Computed values

Formula & Space group & System & Method & Result & expt. \\
\hline
InCu$_2$Hf & #225 & - & AM05 & cell volume per atom 15.7 Å³ per atom & - \\
Ni$_2$Lu Laves phase & #227 & - & DFT-LDA & cell volume per atom 13.5 Å³ per atom & volume = 14.81 Å³/atom (diffraction) \\
rock-salt MgS & Fm-3m & - & MS2 & directionally averaged hole effective mass (harmonic mean) 0.533 m_0 & - \\
AlGa$_2$N$_3$ & #119 & - & DFT (PBE) & computed E$_g$ (direct) 2.140 eV & AlGa2N3 (alloy, P63mc): band gap = 4.09 eV (film, photoluminescence peak) \\
CsCl-type AlRu & - & [110]–[001] shear strain: +3% & DFT (PBE) & computed band gap 0.00 eV & unstrained AlRu (Pm-3m): band gap = 0 eV (metallic, no gap) \\
AlB2-type ScB$_2$ & - & - & WC & cell volume per atom 9.9 Å³ per atom & volume = 10.08 Å³/atom (diffraction) \\
Cu$_2$InSb & #187 & - & DFT (PBEsol) & mean density of states in a window of roughly ±0.2 eV centred on E$_F$ 0.294 states/eV per atom; average band velocity magnitude at E$_F$ 10.09 10⁵ m/s; Voigt–Reuss–Hill shear modulus 37.09 GPa; modulus of elasticity (Hill average) 98.08 GPa; second-order elastic constant C$_{11}$ 131.2 GPa; second-order elastic constant C$_{12}$ 86.00 GPa & - \\
TaHf$_3$B$_8$ & #191 & - & DFT (PBEsol) & cell volume per atom 9.5 Å³ per atom & - \\